stannic sulfide [Pnnm, orthorhombic]; r2SCANh; calculated band gap 0.62 eV [measured: SnS2 (2H polytype, hexagonal layered, P-3m1): band gap = 2.48 eV (single crystal, 0 K, FTIR optical absorption)]
Ga2Al3P2N3 [R3m, rhombohedral]; DFT (LDA); calculated band gap 0.00 eV
MoSi [P2_13, cubic], on the lattice of VSi; TPSS; calculated band gap 0.00 eV
Al3BP4 [R3m, rhombohedral], on the lattice of Al3BAs4; DFT-HSE06; calculated band gap 1.60 eV
W3Mo [P4/nmm], on the lattice of Ta3Mo; SCAN+rVV10; calculated band gap 0.00 eV
SnSi2 [P2/m]; DFT-PBEsol; calculated band gap 0.00 eV
Hf3Te2 [I4/mmm], +3% uniaxial strain along [100]; DFT (LDA); calculated band gap 0.00 eV
K4PdPtS4 [Cm, monoclinic]; DFT-HSE06; calculated band gap 2.04 eV
Ga5Al2As4Sb3 [R3m, rhombohedral], -1.5% biaxial strain in the (10-10) plane; HISS; calculated band gap 0.59 eV
BeZn3S2Se2 [Cmm2, orthorhombic], -0.5% biaxial strain in the (001) plane; DFT-HSE06; calculated band gap 3.28 eV
Sn2Ge7Si [Cm, monoclinic]; DFT-HSE06; calculated band gap 0.36 eV
Ba2V2Se2OF2 [I4/mmm], -1.5% uniaxial strain along [100]; DFT-HSE06 (remark: not the ground state); calculated band gap 1.53 eV